{"compound": "Mo3Co3Ge2Si", "space_group": "P-6", "method": "PBEsol", "cell volume per atom [Å^3/atom]": 13}
{"compound": "IrTe2", "space_group": "Pnnm", "measured": "IrTe2 (C2): volume 23.77 Å³/atom (100 K, diffraction)", "method": "PET-OMat-S (machine-learned potential)", "cell volume per atom [Å^3/atom]": 25}